Task: estimate the r²SCAN+rVV10 result for Sc3TeI7 (space group P3m1).
Answer: density 4.80 g/cm³, energy above competing phases 13 meV/atom and cohesive energy 3.73 eV/atom

Q: What does r²SCAN+U+rVV10 give for nickel(II) sulfate (space group Cmcm)?
A: The net magnetic moment is 0.00 μB per atom.

Q: What does DFT-r2SCAN give for the (010) surface of Sc3Co2Ge3 (space group Cmcm)?
A: The work function is 3.41 eV.

Q: What does DFT-r2SCAN give for Ca2Pb3O8 (calcium lead oxide) (space group C2/m)?
A: The bulk modulus is 101 GPa.

Q: What does Boltzmann equation in the hybrid HSE06 give for CuZn3InS5 (space group C2221) (temperature: 300, grain: 20)?
A: The mean lattice thermal conductivity at 300 K by the Boltzmann equation in HSE06 is 12.19 W/(m K), the lattice thermal conductivity in its worst direction at 300 K by the Boltzmann equation in HSE06 is 10.31 W/(m K), the ratio of the best direction's lattice thermal conductivity to the worst's at 300 K by the Boltzmann equation in HSE06 is 1.33, the mean width of the phonons, as a share of their frequency, at 300 K by the Boltzmann equation in HSE06 is 1.94 % and the mean lattice thermal conductivity in HSE06 at 300 K in grains of 20 nm is 2.08 W/(m K).

Q: What does rev-vdW-DF2 give for BiScS3 (bismuth scandium sulfide) (space group R3c)?
A: The density is 4.90 g/cm³ and the energy above competing phases is 42 meV/atom.

Q: What does r²SCAN+rVV10 give for Tl3AsO4 (space group P63)?
A: The calculated band gap is 2.68 eV.

Task: estimate the DFT-r2SCAN result for CaMg2Sb2 (space group P-3m1).
Answer: volume 28.5 Å³ per atom
As measured, it has a volume of 28.51 Å³/atom (diffraction).

Task: estimate the DFT-r2SCAN result for ThOs2SiC (space group Cmcm).
Answer: net magnetic moment 0.00 μB per atom

Q: What does DFT-r2SCAN give for Hf4MoN4 (hafnium molybdenum nitride) (space group I4/m)?
A: The density is 12.96 g/cm³, the energy above competing phases is 150 meV/atom, the cohesive energy is 7.15 eV/atom and the states at Fermi level is 0.14 per eV per atom.

Task: estimate the DFT-r2SCAN result for TiSn9O20 (space group C2/m).
Answer: lattice thermal conductivity in its best direction at 300 K by the Boltzmann equation in r2SCAN 28.03 W/(m K) and rise in the lattice thermal conductivity in r2SCAN at 300 K with one isotope of each element 2.95 %

Q: What does DFT-r2SCAN give for thorium oxysulfide (space group P4/nmm)?
A: The volume is 17.9 Å³ per atom.
When ThOS (P4/nmm) is measured, the volume is 17.66 Å³/atom (diffraction).

Task: estimate the r²SCAN, for the best-conducting or the mean polarisation result for TlNbS2 (thallium niobium sulfide) (space group P-6m2) (remark: above a zero of ε1 at 0.37 eV that is too damped to count).
Answer: energy of the lowest plasmon for the best-conducting or the mean polarisation 19.59 eV

Task: estimate the DFT-r2SCAN result for cadmium telluride.
Answer: density 5.64 g/cm³ and energy above competing phases -336 meV/atom
In experiments on it, the density is 5.8 g/cm³ (zincblende, 300 K).

Task: estimate the Boltzmann equation in the hybrid HSE06 result for KAgZrTe3 (potassium silver zirconium telluride) (space group P21/m).
Answer: share of the lattice thermal conductivity that is tunnelling between modes at 300 K by the Boltzmann equation in HSE06 13.34 %, ratio of the best direction's lattice thermal conductivity to the worst's at 300 K by the Boltzmann equation in HSE06 4.49, lattice thermal conductivity in its worst direction at 300 K by the Boltzmann equation in HSE06 0.33 W/(m K), mean width of the phonons, as a share of their frequency, at 300 K by the Boltzmann equation in HSE06 3.93 % and mean lattice thermal conductivity in HSE06 at 300 K 0.90 W/(m K)

Task: estimate the DFT-r2SCAN result for VFeAs2 (vanadium iron arsenide) (space group Pmc21).
Answer: formation energy -0.34 eV per atom

Q: What does Slack's formula on r²SCAN+rVV10's elastic constants give for Hg2BeTe3 (mercury beryllium telluride) (space group Cmc21)?
A: The lattice thermal conductivity at 300 K by Slack's formula is 1.18 W/(m K).

Task: estimate the HSE06 with spin-orbit coupling where it matters, averaged at 300 K, over all directions result for lanthanum copper oxytelluride (space group P4/nmm).
Answer: mean hole mass in HSE06 0.48 mₑ

Q: What does r²SCAN+rVV10 give for ullmannite-type BiIrSe?
A: The lattice thermal conductivity in its best direction at 300 K by the Boltzmann equation in r2SCAN is 13.93 W/(m K).

Q: What does DFT-r2SCAN give for La3SiN (space group Pnma)?
A: The formation energy is -0.96 eV per atom.

Q: What does DFT-PBEsol give for Ru3Si7 (ruthenium silicide) (space group Im-3m)?
A: The net magnetic moment is 0.00 μB per atom.

Task: estimate the DD-r²SCANH with spin-orbit coupling result for SrZn4O5 (strontium zinc oxide) (space group P3m1).
Answer: calculated band gap 2.26 eV

Task: estimate the DFT-HSE06 result for tetragonal chalcocite (copper(I) sulfide).
Answer: calculated least direct gap 1.56 eV, density 5.83 g/cm³ and energy above competing phases 20 meV/atom
In the lab, it shows a density of 5.93 g/cm³ (tetragonal, quenched high-pressure form, specific gravity). In the lab, Cu2S (γ) shows a smallest direct gap of 1.7 eV (film, 300 K, transmission and reflection).

Task: estimate the DFT-r2SCAN result for ScZr4N5 (scandium zirconium nitride) (space group I4/m).
Answer: density 6.69 g/cm³, energy above competing phases 5 meV/atom, cohesive energy 7.08 eV/atom and states at Fermi level 0.29 per eV per atom